Simulation summary

Calculations on Ag2Zn5V (I4/mmm) with PBEsol yield a transverse elastic wave velocity in the polycrystal of 2.364 km s⁻¹ and a Debye temperature ΘD from the average sound velocity of 323.9 K. With PBEsol+D3, we obtain for Ga2SiSe (I-42d) a transverse elastic wave velocity in the polycrystal of 2.743 km s⁻¹ and a Debye temperature ΘD from the average sound velocity of 320.6 K. With PET-MAD-S 1.6 (machine-learned potential), we obtain for ordered Rb0.5Li0.5HBrCl (P1) a transverse elastic wave velocity in the polycrystal of 1.544 km s⁻¹ and a Debye temperature ΘD from the average sound velocity of 173.9 K. With SevenNet-l3i5 (machine-learned potential), we obtain for ScYLi2Te4 (P-1) a transverse elastic wave velocity in the polycrystal of 2.015 km s⁻¹ and a Debye temperature ΘD from the average sound velocity of 222.4 K. With r²SCAN, we obtain for Gd3CdO (R-3m) a transverse elastic wave velocity in the polycrystal of 2.300 km s⁻¹ and a Debye temperature ΘD from the average sound velocity of 268.8 K. Calculations on CoRu3MoTi3 (P4mm) with r²SCAN yield a transverse elastic wave velocity in the polycrystal of 3.492 km s⁻¹ and a Debye temperature ΘD from the average sound velocity of 479.2 K. Calculations on V2MnIr9 (P4/mmm) with r²SCAN (remark: not the ground state) yield a transverse elastic wave velocity in the polycrystal of 3.317 km s⁻¹ and a Debye temperature ΘD from the average sound velocity of 455.4 K. With optB88-vdW, we obtain for ordered In0.5Al0.5P0.5As0.5 (P3m1) a transverse elastic wave velocity in the polycrystal of 2.847 km s⁻¹ and a Debye temperature ΘD from the average sound velocity of 322.7 K. Calculations on Al2GaAs3 (P3m1) with PBEsol yield a transverse elastic wave velocity in the polycrystal of 3.104 km s⁻¹ and a Debye temperature ΘD from the average sound velocity of 362.1 K. Calculations on Mg3CdPbSeTe4 (Cm) with r²SCAN yield a transverse elastic wave velocity in the polycrystal of 0.966 km s⁻¹ and a Debye temperature ΘD from the average sound velocity of 100.0 K. Calculations on B3AlP4 (Amm2) with PBEsol yield a transverse elastic wave velocity in the polycrystal of 5.959 km s⁻¹ and a Debye temperature ΘD from the average sound velocity of 818.2 K. Calculations on CdLaCsSe3 (Cmcm) with PBEsol yield a transverse elastic wave velocity in the polycrystal of 1.424 km s⁻¹ and a Debye temperature ΘD from the average sound velocity of 147.5 K. Calculations on SnAlZnSc (Pmmm) with LDA yield a transverse elastic wave velocity in the polycrystal of 2.846 km s⁻¹ and a Debye temperature ΘD from the average sound velocity of 361.8 K. Calculations on AlIn3YN5 (Imm2) with HSE06 yield a transverse elastic wave velocity in the polycrystal of 2.983 km s⁻¹ and a Debye temperature ΘD from the average sound velocity of 406.1 K. With HISS, we obtain for beta-TiAl2O5 a transverse elastic wave velocity in the polycrystal of 5.423 km s⁻¹ and a Debye temperature ΘD from the average sound velocity of 835.4 K. With SevenNet-0 (machine-learned potential), we obtain for Al4NiCoRu2 (Immm) a transverse elastic wave velocity in the polycrystal of 2.619 km s⁻¹ and a Debye temperature ΘD from the average sound velocity of 375.8 K. Calculations on NaInMoF6 (P312) with PBEsol yield a transverse elastic wave velocity in the polycrystal of 1.452 km s⁻¹ and a Debye temperature ΘD from the average sound velocity of 187.2 K. With PBEsol, we obtain for Al5N3As2 (C2) a transverse elastic wave velocity in the polycrystal of 4.176 km s⁻¹ and a Debye temperature ΘD from the average sound velocity of 571.1 K. Calculations on CuY (Cmcm) with HSE06 yield a transverse elastic wave velocity in the polycrystal of 1.963 km s⁻¹ and a Debye temperature ΘD from the average sound velocity of 234.2 K. In the lab, CuY (Pnma) shows a Debye temperature of 260 K (calorimetric, calorimetry 2-80 K). With SOGGA, we obtain for Li2SrSiTe4 (I222) a transverse elastic wave velocity in the polycrystal of 1.738 km s⁻¹ and a Debye temperature ΘD from the average sound velocity of 189.2 K. Calculations on Fe2AgGa3 (P4/mmm) with PBEsol yield a transverse elastic wave velocity in the polycrystal of 2.429 km s⁻¹ and a Debye temperature ΘD from the average sound velocity of 344.1 K. With PBEsol, we obtain for InAu2Gd2 (P4/mbm) a transverse elastic wave velocity in the polycrystal of 1.720 km s⁻¹ and a Debye temperature ΘD from the average sound velocity of 201.0 K. With SOGGA, we obtain for InB6As7 (R3) a transverse elastic wave velocity in the polycrystal of 4.156 km s⁻¹ and a Debye temperature ΘD from the average sound velocity of 552.5 K. With PBEsol, we obtain for ScAlGe2O7 (C2) a transverse elastic wave velocity in the polycrystal of 3.286 km s⁻¹ and a Debye temperature ΘD from the average sound velocity of 490.4 K.